DFT results

Within optB86b-vdW, CrB-type ZrPd is found to have a formation energy of -0.67 eV per atom. In experiments on ZrPd (Cm), the formation enthalpy is -122.6 kJ/mol (high-temperature mixing calorimetry at 1400 K).
trippkeite (CuAs$_{2}$O$_{4}$) was studied in HSEsol, where its elastic constant C33 equals 176 GPa, its elastic constant C44 equals 17.5 GPa and its elastic constant C66 equals 24.0 GPa.